[GGA-PBE] MgZnO2 (P3m1, trigonal): calculated band gap = 1.73 eV; vs measured: MgZnO2 (alloy, P63mc): band gap 4.5 eV (film)
[GGA-PBEsol] FeTaO2Se2 (P2/m, monoclinic), under uniaxial strain of +1.5% in the [001] direction, other dimensions fixed: calculated band gap = 0.00 eV